First-principles data

Formula, Symmetry, Case, Method, Remark, Result, experiment
MgHg7S4Se4, P3m1, -, LDA, doubtful: it includes the strain energy of another functional's geometry, formation energy -0.37 eV/atom, -
monoclinic HfGeN2O, Cc, -, mBJ, -, hole eff. mass (directional harmonic avg.) 3.464 m_0, -
trigonal SrNb2S6, P-31m, -, r2SCAN, -, mean atomic volume 24.9 Å^3/atom, -
Co2Sn3, P-4c2, +2% biaxial strain in the (001) plane, r2SCAN, doubtful, net magnetization 0.38 μB per atom, -
Ta2Al3Ti2, R-3m, -, r2SCAN+SOC, -, theoretical bandgap energy 0.00 eV, -
C2Cl16Si6, P-1, at 1.5 GPa, GAM, doubtful, hole eff. mass (directional harmonic avg.) 5.472 m_0, -
cubic TiTa15, Pm-3m, -, HSE06, -, formation energy 0.01 eV/atom, -
NiTaF6, P4/mmm, P4/mmm order with 67% unlike pairs, LDA, -, net magnetization 0.21 μB per atom, -
CrB-type niobium monoboride, -, -, MN15-L, -, theoretical bandgap energy 0.00 eV, "band gap = 0 eV (a metal, no gap)"
SrPtO3, Imma, -, MACE-MPA-0 (machine-learned potential), without LO-TO splitting, highest optical phonon frequency at Γ 517 cm⁻¹, -
rhombohedral FeCo2Ni2, R3m, +1.5% biaxial strain in the (0001) plane, PBEsol, -, out-of-plane strain ε⊥ for the (0001) orientation -0.825 %, -
Sc3ZrIn2C2, P-3m1, -, PET-OMAD-S (machine-learned potential), -, bulk modulus 85 GPa, -
tetragonal MnNi2In3, P4/mmm, -, TM, -, net magnetization 0.00 μB per atom, -
rhombohedral La2Rh3Cd, R-3m, -, PBEsol, -, formation energy -0.55 eV/atom, -
BaZrAs2, P63/mmc, "+1% biaxial strain in the (10-10) plane, other dimensions held", PET-MAD-S 1.6 (machine-learned potential), -, ΔE vs. the undeformed cell 2.748 meV atom⁻¹; direction-averaged in-plane stress σip (positive for tension) 1.583 GPa, -
trigonal In3Se2S, P3m1, -, HSE06+D3, -, cell parameter a 3.976 Å; lattice parameter c 25.43 Å; D_calc 5.100 g/cm³; mean distance to the closest neighbouring atom 2.599 Å; minimum distance from In to its nearest neighbors 2.541 Å; maximum distance from In to its first-shell neighbors 2.792 Å, -
orthorhombic sulfur(IV) oxide, Aea2, +1.6% uniaxial strain along [100], r2SCAN+D3(BJ), doubtful: two programs disagree under rev-vdW-DF2, mean atomic volume 17.0 Å^3/atom, "unstrained SO2 (Aea2): volume = 18.45 Å³/atom (143 K, diffraction)"
YAB (YAl3B4O12), -, -, HSE06, -, conduction-band effective mass 2.15 m_0, -
AgAu2In, Cmc21, -, HISS+SOC, -, mean atomic volume 18.5 Å^3/atom, -
C6H11F6N2P, P21/c, at 2 GPa, HSE06+D3(BJ), -, wavenumber of the lowest-lying optical phonon at the Brillouin zone centre (negative if imaginary) 36.05 cm⁻¹, -
Fe7Pd, I4/mmm, on the lattice of Fe7Ni, LDA, -, theoretical bandgap energy 0.00 eV, -
tetragonal Ti3NbNi2, P4/mmm, -, PET-OMat-S (machine-learned potential), -, GH 24.98 GPa; Hill-averaged Young's modulus 70.76 GPa; C11 164.7 GPa; C12 158.4 GPa; C13 112.0 GPa; C33 180.9 GPa, -
rhombohedral ZrV3Se8, R-3m, -, rev-vdW-DF2, -, DOS within ~0.4 eV of EF 0.619 states/eV per atom; spin polarization near EF 39.26 %; largest local magnetic moment (spin contribution) 0.944 Bohr magnetons, -
monoclinic In3Al2As2Sb3, Cm, -2% biaxial strain in the (001) plane, r2SCAN, -, mean atomic volume 29.3 Å^3/atom, -
monoclinic RuCo6, C2/m, +0.5% biaxial strain in the (100) plane, PBEsol+DMFT, -, largest local d moment surviving at long times in the paramagnet 0.606 Bohr magnetons; max. instantaneous d moment 1.586 Bohr magnetons; m*/m_band 1.900, -
Cu2MoCl6, R-3, -, HSE06+D3(BJ), -, net magnetization 0.22 μB per atom, -
trigonal ordered In0.5Ga0.5P, P3m1, -0.75% biaxial strain in the (0001) plane, vdW-DF-cx, -, conduction-band effective mass 0.09 m_0, "In0.5Ga0.5P (alloy, F-43m): electron mass = 0.092 m_e (film, optically detected cyclotron resonance)"
orthorhombic W2Ru2Cu3Ni, Pmmm, -, PBEsol, -, DOS within ~0.4 eV of EF 0.761 states/eV per atom; energy relative to the Fmmm ordering -2.519 meV atom⁻¹, -
orthorhombic Mn3P, Cmcm, -1.6% uniaxial strain along [010], PBEsol, -, cell parameter a 3.469 Å; b-axis length 14.59 Å; lattice parameter c 3.472 Å; D_calc 7.401 g/cm³; mean distance to the closest neighbouring atom 2.244 Å; minimum distance from Mn to its nearest neighbors 2.195 Å, unstrained Mn3P (I-4): density = 6.753 g/cm³ (X-ray)
monoclinic In2Ga2AlSb5, C2, -, MN12-SX, -, theoretical bandgap energy 0.45 eV, -
cubic AgBC4As4, P-43m, -, LMBJ, -, conduction-band effective mass 2.08 m_0, -
tetragonal AgCu2SbTe4, I-42m, -, r2SCAN, -, cell parameter a 6.220 Å; lattice parameter c 12.22 Å; D_calc 6.091 g/cm³; mean distance to the closest neighbouring atom 2.625 Å, -